First-principles data

| Crystal | Space group | Method | Volume [Å³/atom] | experimental value |
|---|---|---|---|---|
| AlPt2Ti | P4/mmm | PET-OMat-S (machine-learned potential) | 15.1 | - |
| V5TaC6 | C2/m | r²SCAN | 9.3 | - |
| La8Al2Sb2SeS3 | C2/m | HSE06 | 29.8 | - |
| Hg4Cd2Se5S | P1 | PBEsol | 28.1 | - |
| BiSbSe2Te | R3m | PET-OMat-S+D3(BJ) (machine-learned potential) | 29.2 | - |
| BiY3O4Se2 | Amm2 | SevenNet-l3i5 (machine-learned potential) | 18.4 | - |
| Ag3Sr2BaO6 | C2/m | PBEsol | 15.1 | - |
| TlI3 | Pnma | r²SCAN | 41.8 | - |
| HfGe2 | Cmcm | PET-OMat-S (machine-learned potential) | 18.1 | volume 18.03 Å³/atom (diffraction) |
| Ni2PtCo3Fe4 | P4mm | EAM (force field) | 11.5 | - |
| Zn2Cd3Te4Se | Cm | Stillinger-Weber (force field) | 30.3 | - |
| Al4Ir5Mo | P4/mmm | PBEsol | 13.6 | - |
| ScNaGe2O6 | C2/c | r2SCAN+D3(BJ)-ATM | 12.3 | volume 12.38 Å³/atom (293 K, diffraction) |
| MgBaGe | P4/nmm | PBEsol | 27.8 | volume 28.42 Å³/atom (diffraction) |
| HgCd4S2Se3 | Cm | PBEsol | 27.0 | - |
| CdAcAsO | P4/nmm | r²SCAN | 22.2 | - |
| In6Ga6As11P | Amm2 | PBEsol | 26.4 | - |
| ZrHf5CO2 | Cm | SevenNet-0 (machine-learned potential) | 15.8 | - |
| SnCuNiSc | F-43m | PET-OMat-S (machine-learned potential) | 15.8 | - |
| tialite (TiAl2O5) | - | PBEsol | 10.2 | - |
| Y2Mn2Ga2B | C2/m | r2SCAN+rVV10 | 16.5 | - |
| Pb4Sr4Si3Ge | Pm | PBEsol | 27.9 | - |
| Zr2Hf2C2SO | P2/m | r²SCAN | 13.8 | - |
| NiPtRhW | I-4m2 | PBEsol | 13.5 | - |